Calculated properties

## ThZrTiO<sub>6</sub> (Cm), neutral vacancy on the Th sublattice, 36 atoms per supercell
HSE06 results
computed width of the largest electronic gap close to E<sub>F</sub>: 2.125 eV
computed E<sub>LUMO</sub> − E<sub>HOMO</sub>: 2.125 eV
net spin magnetisation per cell: 4 μ_B
highest spin moment of any atom: 0.684 μ_B

## tetragonal Cs2AgInCl6 (cesium silver indium chloride) (I4/mmm)
CAM-B3LYP results
computed width of the largest electronic gap close to E<sub>F</sub>: 5.202 eV
computed E<sub>LUMO</sub> − E<sub>HOMO</sub>: 5.202 eV

## rhombohedral BaBiO<sub>3</sub>, Bi-site Au (site 2 of 2), 1 out of 6
HSE06 results
remark: doubtful
computed width of the largest electronic gap close to E<sub>F</sub>: 0.866 eV

## YTl<sub>2</sub>BiS<sub>4</sub> (P2/m)
HSE06 results
computed width of the largest electronic gap close to E<sub>F</sub>: 1.387 eV
computed E<sub>LUMO</sub> − E<sub>HOMO</sub>: 1.387 eV

## Zr<sub>3</sub>GeO<sub>8</sub> (I-42m), Zr-site Au (8-fold site), 1 out of 6
HSE06 results
remark: doubtful: a hybrid seldom loses a moment, so this one has probably kept a false state from its start
computed width of the largest electronic gap close to E<sub>F</sub>: 3.224 eV
computed E<sub>LUMO</sub> − E<sub>HOMO</sub>: 0.000 eV
net spin magnetisation per cell: 0.000 μ_B
highest spin moment of any atom: 0.000 μ_B

## C40 WSi<sub>2</sub>, Si-site Sn, Sn doping level: 16.7%
HISS results
computed width of the largest electronic gap close to E<sub>F</sub>: 0.261 eV
computed E<sub>LUMO</sub> − E<sub>HOMO</sub>: 0.261 eV
observed: WSi2 (hexagonal, P6222): band gap = 0.4 eV (film, from temperature dependence of resistivity, resistivity versus temperature)

## Rb2MgCdF6 (P4/mmm), Br substituting for F (next to 2 Cd), 1 in 18
r2SCANh results
computed width of the largest electronic gap close to E<sub>F</sub>: 5.864 eV
computed E<sub>LUMO</sub> − E<sub>HOMO</sub>: 5.864 eV

## CsNbCl<sub>6</sub> (R-3m)
PBEsol results
computed width of the largest electronic gap close to E<sub>F</sub>: 2.013 eV
computed E<sub>LUMO</sub> − E<sub>HOMO</sub>: 2.013 eV

## La2SiO5 (P21/c), Fe substituting for Si, 1 in 4
r2SCAN+rVV10 results
computed width of the largest electronic gap close to E<sub>F</sub>: 1.296 eV
computed E<sub>LUMO</sub> − E<sub>HOMO</sub>: 1.296 eV
observed: La2SiO5 (P21/c): optical gap = 4.94 eV (undoped, indirect Tauc plot, diffuse reflectance)

## Pb7SnSe3Te5 (P1), neutral Se-on-Pb antisite (site 5 of 7), 32-atom cell
MGGAC results
computed width of the largest electronic gap close to E<sub>F</sub>: 0.332 eV
computed E<sub>LUMO</sub> − E<sub>HOMO</sub>: 0.332 eV

## Mg<sub>2</sub>SnSiN<sub>4</sub> (P2<sub>1</sub>), N-site As (site 4 of 4), 1 out of 16
DD-r2SCANH results
computed width of the largest electronic gap close to E<sub>F</sub>: 3.363 eV
computed E<sub>LUMO</sub> − E<sub>HOMO</sub>: 3.363 eV

## InGa6As6Sb (Cm)
HSE06 results
computed width of the largest electronic gap close to E<sub>F</sub>: 0.287 eV
computed E<sub>LUMO</sub> − E<sub>HOMO</sub>: 0.287 eV

## AcZnPO (P4/nmm), P-site Si, 1 out of 8
r2SCAN results
computed width of the largest electronic gap close to E<sub>F</sub>: 0.483 eV
computed E<sub>LUMO</sub> − E<sub>HOMO</sub>: 0.000 eV

## Au<sub>2</sub>BrI (Cmme)
GW (G0W0@r2SCAN) results
computed width of the largest electronic gap close to E<sub>F</sub>: 2.390 eV
computed E<sub>LUMO</sub> − E<sub>HOMO</sub>: 2.390 eV

## CsRbAuP (P2<sub>1</sub>/m), neutral vacancy on the P sublattice, 32 atoms per supercell
PBEsol results
computed width of the largest electronic gap close to E<sub>F</sub>: 0.610 eV
computed E<sub>LUMO</sub> − E<sub>HOMO</sub>: 0.000 eV

## SrPdBi<sub>2</sub>O<sub>6</sub> (R3)
r2SCAN results
computed width of the largest electronic gap close to E<sub>F</sub>: 1.283 eV
computed E<sub>LUMO</sub> − E<sub>HOMO</sub>: 1.283 eV

## MnHfF<sub>6</sub> (R-3), Hf-site Ta, 1 out of 4
DD-r2SCANH results
remark: doubtful
computed width of the largest electronic gap close to E<sub>F</sub>: 5.758 eV

## ZrTeSe<sub>4</sub> (C2/m)
HSE12 results
computed width of the largest electronic gap close to E<sub>F</sub>: 1.105 eV
computed E<sub>LUMO</sub> − E<sub>HOMO</sub>: 1.105 eV

## alpha-Cs3Sb2Cl9 (P-3m1)
optPBE-vdW results
computed width of the largest electronic gap close to E<sub>F</sub>: 2.374 eV
computed E<sub>LUMO</sub> − E<sub>HOMO</sub>: 2.374 eV
observed: optical gap = 2.86 eV (295 K, UV-vis absorption)

## Zn2Si3O8 (C2/m), Ga substituting for Zn, 1 in 6
PBEsol results
computed width of the largest electronic gap close to E<sub>F</sub>: 2.608 eV
computed E<sub>LUMO</sub> − E<sub>HOMO</sub>: 0.000 eV

## Mg<sub>2</sub>HfSnO<sub>6</sub> (R3), neutral Hf-on-Sn antisite defect, 40 atoms per supercell
HSE06 results
computed width of the largest electronic gap close to E<sub>F</sub>: 5.852 eV
computed E<sub>LUMO</sub> − E<sub>HOMO</sub>: 5.852 eV

## NaY<sub>3</sub>SiS<sub>7</sub> (P6<sub>3</sub>), neutral interstitial Na, 24 atoms per supercell
HLE17 results
computed width of the largest electronic gap close to E<sub>F</sub>: 2.170 eV
computed E<sub>LUMO</sub> − E<sub>HOMO</sub>: 0.429 eV

## Pb3SnSeTe3 (P4mm)
HSE06 results
computed width of the largest electronic gap close to E<sub>F</sub>: 0.343 eV
computed E<sub>LUMO</sub> − E<sub>HOMO</sub>: 0.343 eV

## Ag2SiS3 (Cmc21)
r2SCAN results
computed width of the largest electronic gap close to E<sub>F</sub>: 1.693 eV
computed E<sub>LUMO</sub> − E<sub>HOMO</sub>: 1.693 eV